Compound	Space group	System	Theory	Result	experiment
Cu$_2$HgSnSe$_2$Te$_2$	#42	-	SevenNet-0 (machine-learned potential)	volume per atom 28.5 A^3/atom	-
CdZn3TeSSe2	Amm2	-	DFT-HSE06	enthalpy of formation -0.72 eV atom⁻¹	-
CaMg2Se3	Immm	on the lattice of CaMg2S3	DFT-r2SCAN	calculated minimum direct band gap 3.428 eV	-
cubic CsCdCl3	Pm-3m	-	evGW0@r²SCAN	calculated bandgap energy 4.25 eV	CsCdCl3 (P63/mmc): optical gap = 4.75 eV (optical absorption)